Simulation summary

| Formula | Space group | System | lab value | Functional | Remark | Result |
|---|---|---|---|---|---|---|
| Al2 Fe3 Si3 | P-1 | - | bulk modulus 152 GPa (polycrystal, 98% dense, ultrasonic sound velocities) | r²SCAN | - | compression modulus 187 GPa |
| In3AlP4 | P-43m | - | - | r2SCAN+rVV10 | - | compression modulus 76 GPa |
| Ho6 Ni1 Se5 | C2/m | - | - | r²SCAN | 4f moments left out | net magnetic moment μ 0.00 μB/atom |
| Ga4 Hf2 Ti3 | P2₁/c | - | - | r²SCAN | - | ΔHf -0.57 eV/atom |
| Ge7 Ni4 Ti4(101) slab | I4/mmm | spin polarisation off | - | r²SCAN | - | surface energy per unit area 1.51 J/m² |
| Al1 H5 Na2 | C2/c | spin polarisation off | - | r2SCAN+rVV10 | - | ΔHf -0.24 eV/atom |
| Ti5S8 | C2/m | - | - | r²SCAN | - | average potential for lithium uptake down to 0.05 V 0.96 V; Li storage capacity down to 0.05 V 865 mAh/g; ΔV/V (Li half-cell, discharged to 0.05 V) 92 % |
| Zr7Ir3 | P63mc | (10-10) surface | - | r²SCAN | - | surface energy per unit area 1.68 J/m² |
| Ni1 P1 Rh1 | P4/nmm | - | - | r²SCAN | - | volume per atom 11.8 Å^3/atom |
| Ba6 Br2 Cl1 N3 | P-3m1 | - | - | r2SCAN+rVV10 | - | shear modulus 20 GPa; E-modulus 53 GPa |
| B6 Mo2 V3 | Cmmm | - | - | r²SCAN | - | shear modulus 223 GPa; E-modulus 538 GPa |
| SrNiN | Pnma | - | - | r²SCAN | - | volume per atom 17.4 Å^3/atom |